DFT results

1. cubic NaPF6 (Fm-3m), (001) surface plane, 7.8 Å thick film: PBEsol electron affinity 2.32 eV
2. wurtzite CdTe, (11-20) surface plane, 11.7 Å thick film: PBEsol calculated smallest direct gap 1.423 eV; vs measured: CdTe (P63mc): band gap 1.47 eV (film, UV-Vis absorption)